Calculated properties

- tetragonal Cl3HgNa in I4mm, #107: r²SCAN+rVV10 calculated band gap E_g 2.44 eV
- orthorhombic Be2MnP2 in Ibam, #72: r²SCAN+rVV10 maximum local magnetic moment 3.79 μ_B, spontaneous magnetization 0.00 T, lowest energy among non-FM spin configurations, referenced to FM -293 meV per magnetic atom
- Ag2CuMnO4 in C2: PBE theoretical density 6.45 g/cm³, energy relative to competing phases 131 meV/atom, cohesive energy 3.82 eV per atom
- hexagonal Ba2Mn2OSb2 in P63/mmc, #194: a test of r²SCAN's magnetic order (no splitting calculated) HSE06-calculated average altermagnetic (AM) splitting of opposite-spin bands 0.000 eV
- monoclinic NaO2Ru in C2/m, #12: r2SCAN cell volume per atom 10.8 Å³ per atom; vs experiment: NaO2Ru (R-3m): volume 10.84 Å³/atom (diffraction)
- orthorhombic B4Cr3 in Immm, #71: PBE theoretical density 5.93 g/cm³, energy relative to competing phases 24 meV/atom, cohesive energy 5.80 eV per atom, density of states at the Fermi level 0.68 per eV per atom; vs experiment: density 5.8 g/cm³ (D7b, orthorhombic, calculated from the unit cell)
- dhcp Co in P63/mmc: PBE theoretical density 8.99 g/cm³, energy relative to competing phases 5 meV/atom, cohesive energy 5.02 eV per atom, density of states at the Fermi level 0.88 per eV per atom; vs experiment: Co (hcp, P63/mmc): cohesive energy 4.39 eV per atom; Co (α, hexagonal, P63/mmc): density 8.9 g/cm³
- orthorhombic AlLuNi4 in Cmmm, #65: r2SCAN calculated band gap E_g 0.00 eV
- cubic O6ScSr2U in Fm-3m, #225: r²SCAN+U (remark: the magnetic order is undecided) maximum local magnetic moment 0.87 μ_B, spontaneous magnetization 0.00 T, lowest energy among non-FM spin configurations, referenced to FM 0.0 meV per magnetic atom
- KNpIrH6 in P4/nmm: r2SCAN formation enthalpy -0.49 eV per atom
- LuHfSbO6 in P2: an optimally tuned hybrid (PBE-based, with a spin-orbit correction) calculated optimally tuned hybrid-functional separation between the lowest direct gap and the fundamental gap 0.00 eV
- orthorhombic FeITe in Pmmn, #59: r²SCAN+rVV10 cell volume per atom 29.7 Å³ per atom